First-principles data

| Compound | Symmetry | Case | experiment | Method | Remark | Result |
|---|---|---|---|---|---|---|
| ZrWN2 | P-6m2 | - | - | PBE | - | electronic DOS in a window of about ±0.2 eV centered on the Fermi energy 0.392 states/eV per atom; mean carrier speed at the Fermi energy 6.187 10⁵ m/s |
| Mn2ZnGe2O7 | P-421m | - | - | r2SCAN | - | net spin moment 0.0 Bohr magnetons per atom |
| 2H-silver | - | +3% biaxial strain in the (0001) plane | - | PBE | - | electronic DOS in a window of about ±0.2 eV centered on the Fermi energy 0.284 states/eV per atom; mean carrier speed at the Fermi energy 13.07 10⁵ m/s |
| TiCrC2 | R-3m | -0.8% biaxial strain in the (11-20) plane | - | PBEsol | - | electronic DOS in a window of about ±0.2 eV centered on the Fermi energy 0.483 states/eV per atom; mean carrier speed at the Fermi energy 2.875 10⁵ m/s; strain energy 2.511 meV/atom; mean in-plane stress σ∥ (positive = tensile) -5.367 GPa |
| Cr2NCl | P3m1 | - | - | PBEsol | doubtful | electronic DOS in a window of about ±0.2 eV centered on the Fermi energy 1.071 states/eV per atom; mean carrier speed at the Fermi energy 1.430 10⁵ m/s |
| ε-iron | - | - | Fe (Im-3m): volume = 11.78 Å³/atom (diffraction) | MEAM (force field) | - | volume per atom 12 Å3/atom |
| SnGePb14 | P-4m2 | - | - | PBEsol | - | volume per atom 39 Å3/atom |
| Tl2TeCl6 | Fm-3m | -0.75% biaxial strain in the (001) plane | - | LDA | - | volumetric mass density 5.475 g/cc; mean NN distance 2.704 angstrom; min. Te–1NN distance 2.502 angstrom; largest Te–ligand distance in the first coordination shell 2.509 angstrom; out-of-plane strain normal to (001) 0.837 % |
| Ga4TeSe2S | R3m | - | - | LDA | - | me* 0.09 m_e |
| Sc8AlInN10 (scandium aluminum indium nitride) | P2/m | +1.5% biaxial strain in the (001) plane | - | PET-MAD-S 1.6 (machine-learned potential) | - | strain energy 7.354 meV/atom; mean in-plane stress σ∥ (positive = tensile) 6.910 GPa |
| SiZrCN | P4/mmm | - | - | r2SCAN | - | elastic tensor component C13 84.77 GPa; elastic tensor component C33 318.8 GPa; elastic tensor component C44 104.7 GPa; Poisson's ratio (Hill) 0.205; longitudinal sound speed in the polycrystalline material 8.826 km s⁻¹; transverse elastic wave velocity in the polycrystal 5.375 km s⁻¹ |
| GeZnO2 | P3m1 | - | - | MACE-MPA-0 (machine-learned potential) | without LO-TO splitting | highest phonon wavenumber at q = 0 (without LO–TO splitting) 508 1/cm |